First-principles data

NaSbSe3 in C2/m, on the lattice of NaPSe3 by SCAN → calculated min. direct gap 0.939 eV
LuSbBr6 in C2 by HSE06+D3 → calculated min. direct gap 3.962 eV
RuCa4N4 in P-1 by r2SCAN (remark: doubtful: the gap is so narrow that the bands may be crossed or inverted) → calculated min. direct gap 0.346 eV
TlZnCsF4 in I4mm by HSE06 → calculated min. direct gap 5.709 eV
YSi2TaO8 in I-4m2 by r2SCAN+D3(BJ) → calculated min. direct gap 4.081 eV
In3AlP2As2 in R3m by r2SCAN+SOC → calculated min. direct gap 0.881 eV
InAuI4 in I-4 by PBEsol+D3 → calculated min. direct gap 1.209 eV
GaN, -2% biaxial strain in the (10-10) plane by HSE06 → calculated min. direct gap 3.346 eV; vs measured: unstrained GaN (2H, P63mc): band gap 3.4 eV
NiAs-type MgTe in P6_3/mmc, +1.5% biaxial strain in the (0001) plane by TPSSh → calculated min. direct gap 2.435 eV; vs measured: unstrained MgTe (F-43m): band gap 3.5 eV (quoted in the Experimental column of Table 1)
ordered CdSe0.5Te0.5 in R3m, +2% uniaxial strain along [0001], other dimensions held by r2SCAN → calculated min. direct gap 0.555 eV
α-Ga2O3 in R-3c, +3% biaxial strain in the (10-10) plane by PBEsol → calculated min. direct gap 2.383 eV; vs measured: unstrained Ga2O3 (corundum, R-3c): smallest direct gap 5.32 eV
ordered Sr0.5Ca0.5AgP in P-3m1 by PBEsol → calculated min. direct gap 0.214 eV
CdAg2GeSe2Te2 in C2, +0.5% uniaxial strain along [010] by PBEsol (remark: doubtful: the gap is so narrow that the bands may be crossed or inverted) → calculated min. direct gap 0.035 eV
ordered Cs0.5K0.5LiO in Cm by HSE06 → calculated min. direct gap 3.337 eV
hexagonal ZnS, +4.5% shear strain between [0001] and [11-20] by DD-PBE0 → calculated min. direct gap 3.395 eV; vs measured: unstrained ZnS (2H, P63mc): band gap 3.91 eV (2 K, gap at Gamma)
Ta2Ba2O7 in Imma by evGW0@r2SCAN → calculated min. direct gap 5.157 eV
Bi3SbSe2Te4 in R3m, -0.75% uniaxial strain along [1-100] by rVV10 → calculated min. direct gap 0.274 eV
α-GaAgO2, +1.5% uniaxial strain along [1-100] by BEEF-vdW → calculated min. direct gap 1.595 eV; vs measured: unstrained GaAgO2 (Pna21): band gap 2.19 eV (powder)
SnCaF6 in P312, at 4 GPa by GW (G₀W₀@PBE) → calculated min. direct gap 9.825 eV
ZrSi3C4 in P-4m2, on the lattice of TiSi3C4 by M08-SO → calculated min. direct gap 4.109 eV
ordered LiBa0.5Sr0.5Sb in P-3m1 by PBE0 → calculated min. direct gap 2.206 eV
In2Al2PBi3 in P3m1 by CAM-B3LYP → calculated min. direct gap 1.363 eV
AlBiF6 in R-3, on the lattice of BiGaF6 by HSE06 → calculated min. direct gap 7.256 eV
AlRhZrSr in F-43m by HSE06 → calculated min. direct gap 1.305 eV, harmonic average of the effective mass of holes over crystal directions 0.279 mₑ